Calculated properties

* ilmenite-type potassium metaantimonate, +4.5% shear, axes [0001] and [11-20]: HSE06+D3(BJ)-ATM theoretical Eg (direct) 4.391 eV
* CoNi3Si8 (P4/mmm): DFT (LDA) lattice constant a 3.780 Å, unit cell dimension c 10.59 Å, density ρ 5.046 g/cm^3, avg. NN distance rNN 2.294 Å, d_min(Si–first shell) 2.290 Å, longest Si–X distance (X = first-shell neighbor) 2.673 Å
* Ge5Sn3 (P3m1, trigonal), under 0.5 GPa: DFT-PBE lowest ω_opt(Γ) (< 0 if imaginary) 30.00 cm⁻¹
* WGe2SiO8 (Cmm2): DFT (LDA) formation energy per atom -2.23 eV atom⁻¹
* Cu3Mn3P2Sb (P-6, hexagonal): MACE-MPA-0 (machine-learned potential) (remark: not the ground state) elastic constant C44 25.02 GPa
* CoNiCu (P3m1), -0.75% biaxial strain in the (10-10) plane: DFT (LDA) unit cell dimension c 5.980 Å, density ρ 9.812 g/cm^3, avg. NN distance rNN 2.393 Å, d_min(Ni–first shell) 2.381 Å, longest Ni–X distance (X = first-shell neighbor) 2.466 Å, lattice strain perpendicular to the (10-10) planes 0.629 %
* CoNiGe2 (P21): DFT (LDA) theoretical band-gap energy 0.00 eV
* HfZrVSe6 (P3m1): BLYP theoretical band-gap energy 0.00 eV
* GeSb2Se2Te2, freestanding sheet, uniaxial Δa/a0 = +2.25% at fixed transverse dimensions, with a the shortest lattice vector: DFT-HSE06 (remark: doubtful: the step to a band edge, which was taken from another method's bands, may not hold here) E_vac − E_VBM 5.98 eV
* Lu2MnS4 thiospinel: DFT-PBEsol (remark: doubtful) theoretical band-gap energy 0.79 eV
* rock-salt calcium sulphide: PBE+D3 atomic volume 22.8 A^3/atom [lab value: volume 23.03 Å³/atom (diffraction)]
* SrZrN2 (R-3m), -2.4% biaxial strain in the (0001) plane: PET-MAD-S 1.6 (machine-learned potential) (remark: without LO-TO splitting) highest Γ-point phonon frequency 627 cm⁻¹